## TiCuFeAl (F-43m)
PET-OMat-S (machine-learned potential) results
volume per atom: 13.1 Å³/atom

## AuAgPd₂In₂ (#156)
r2SCAN results
volume per atom: 17.5 Å³/atom

## Mg2Sc6N (Fm-3m)
r2SCAN results
remark: without LO-TO splitting
highest-frequency Γ mode without LO–TO splitting: 401 cm-1

## V2GaSi (P63/mmc)
PBEsol+DMFT results
max. long-lived d moment (PM state): 0.342 μ_B
maximum instantaneous local moment of a d shell: 1.913 μ_B
mass enhancement factor: 1.382

## Mn₂Fe₃Pd₃ (#166)
PET-OMat-S (machine-learned potential) results
remark: not the ground state; without LO-TO splitting
highest-frequency Γ mode without LO–TO splitting: 258 cm-1

## modified spinel magnesium orthosilicate, pressurized to 10 GPa
r2SCAN results
lattice parameter along the a axis: 5.608 Å
b-axis length: 11.26 Å
lattice parameter c: 8.063 Å
ρ_calc: 3.672 g/cm3
mean NN distance: 1.758 Å
minimum first-shell coordination distance d_min of O: 1.622 Å
measured: Mg2SiO4 (Imma): a = 5.689, b = 11.483, c = 8.253 Å (diffraction, on the paper's own axes); Mg2SiO4 (wadsleyite, Imma) at ambient pressure: density = 3.474 g/cm³

## Cu₂C₃S₃ (#2)
PBEsol results
lattice parameter along the a axis: 3.807 Å
b-axis length: 8.243 Å
lattice parameter c: 8.284 Å
ρ_calc: 3.750 g/cm3
mean NN distance: 1.738 Å

## RbSnBi (P63mc)
LDA results
C44: 13.63 GPa
ν (Hill average): 0.272
polycrystalline P-wave velocity: 2.589 km s⁻¹
transverse acoustic velocity vT in polycrystalline form: 1.449 km s⁻¹
θD from the mean sound velocity: 142.4 K

## 2H-WTe2 (P63/mmc), -1.5% uniaxial strain along [11-20]
MN12-SX results
remark: doubtful
photon energy at which the absorption coefficient reaches 10 μm⁻¹: 1.706 eV

## B₆Sb (#166)
PET-OMAD-S (machine-learned potential) results
C44: 117.7 GPa
ν (Hill average): 0.185
polycrystalline P-wave velocity: 8.623 km s⁻¹
transverse acoustic velocity vT in polycrystalline form: 5.362 km s⁻¹
θD from the mean sound velocity: 811.6 K

## wurtz-stannite Cu₂CdSiS₄, -0.75% (010) biaxial strain
r2SCAN results
calculated band-gap energy: 1.51 eV
measured: unstrained Cu2CdSiS4 (Pmn21): optical gap = 2.52 eV (at an unstated temperature, by diffuse reflectance spectroscopy)

## hafnia (#60), uniaxial strain ∥ [001]: -1.5%
GW (G₀W₀@r2SCAN) results
calculated minimum direct band gap: 6.827 eV
measured: unstrained HfO2 (phase not stated): smallest direct gap = 5.9 eV

## WMoS₃Se, atomically thin sheet, in-plane uniaxial ε = +2%, ⊥ shortest lattice translation
HISS results
remark: doubtful
IP: 6.51 eV

## Co₄Au₅ (#139)
PBEsol results
volume per atom: 14.4 Å³/atom

## Ti₃Ru₂Ga₃ (#189)
optB88-vdW results
DOS within ~0.2 eV of EF: 0.698 states/eV per atom

## AgLi2AsTe4 (I-42m), on the lattice of AgCu2AsTe4
PBEsol results
remark: doubtful: the gap is so narrow that the bands may be crossed or inverted
calculated minimum direct band gap: 0.246 eV